formula & space group & system & functional & result & experiment \\
\hline
Ag$_3$Rh$_2$IrS$_6$ (silver rhodium iridium sulfide) & C2/m & - & r2SCAN & net magnetic moment μ 0.00 μB/atom & - \\
Ba$_4$Nb$_{14}$O$_{23}$ (barium niobium oxide) & Cmmm & silicon interstitial defect & r2SCAN & interstitial silicon binding energy -4.26 eV; relaxation volume Ω$_{rel}$ of an interstitial silicon atom 10.5 Å3; difference in total cell magnetic moment (with minus without one interstitial Si atom) 0.00 μ_B & - \\
Ga$_2$Te$_5$ (gallium telluride) & C2/m & - & the study of doping limits (r2SCAN+rVV10, against HSE06's band edges) & n-type doping limit (E$_{CBM}$ − E$_F$) -0.10 eV; p-type dopability limit above the valence band edge -0.26 eV & - \\
half-Heusler TiPtSn & - & - & HSE06 & calculated band gap E$_g$ 1.33 eV & - \\
InSiS$_3$(10$\bar{1}$0) & P$\bar{3}$1m & slab: large & the study of adsorption in HSE06+D4 (starting from r2SCAN's structures) & H* adsorption energy ΔE$_{ads}$ (hybrid DFT, HSE06+D4) 0.30 eV & - \\
TlIn$_2$I$_3$ (thallium indium iodide) & P2$_1$/m & - & r2SCAN+rVV10 & net magnetic moment μ 0.00 μB/atom & - \\
MgZr2 & R-3m & (10-14) surface & r2SCAN+rVV10 & surface energy per unit area 1.61 J/m2 & - \\
Na$_4$WO$_5$ (sodium tungsten oxide) & P$\bar{1}$ & (1 $\bar{1}$ 1) face & r2SCAN & ionisation energy 4.66 eV & - \\
Cs$_2$CoO$_3$ (cesium cobalt oxide) & Cmce & - & r2SCAN & mean atomic volume 21.6 Å3/atom & - \\
B8O23Sb8SeSr24 & Amm2, no. 38 & - & r2SCANh & net magnetic moment μ 0.00 μB/atom & - \\
TiTa$_2$C$_2$ (titanium tantalum carbide) & C2/c & - & PBEsol & bulk elastic modulus 234 GPa & - \\
C15 NdIr$_2$ & - & - & r2SCAN & mean atomic volume 18.6 Å3/atom & volume 18.33 Å³/atom (diffraction) \\